Bi2O2Se (I4/mmm)
functional: LDA
volume: 17.7 Å³/atom
experiment: volume = 18.49 Å³/atom (diffraction)

Cs₂CuAgPo₂ (P4̄m2)
functional: r²SCAN
volume: 36.8 Å³/atom

CaPd₂PSb (I4mm)
functional: r2SCAN-L
calculated band gap: 0.00 eV

Nb₃Se (Pm3̄n)
functional: r²SCAN
density of states within about 0.4 eV of the Fermi level: 0.540 states/eV per atom
shear modulus (Hill average): 77.79 GPa
Young's modulus (Hill average): 202.0 GPa
elastic constant C11: 271.7 GPa
elastic constant C12: 114.9 GPa
elastic constant C44: 77.38 GPa

BaSrMoWO₈ (I4̄m2)
functional: PBEsol
mean electronic relative permittivity: 3.170
long-wavelength refractive index (mean over directions): 1.780
birefringence (extraordinary less ordinary index): 0.109

MgNbIrNi (F4̄3m)
functional: HSEsol
calculated band gap: 0.00 eV

Ge₃Sb₂SeTe₅ (R3m)
functional: r2SCAN+rVV10
density of states within about 0.4 eV of the Fermi level: 0.274 states/eV per atom

AlGeSe (R3̄m)
functional: rev-vdW-DF2
remark: without LO-TO splitting
highest zone-center phonon frequency: 402 cm-1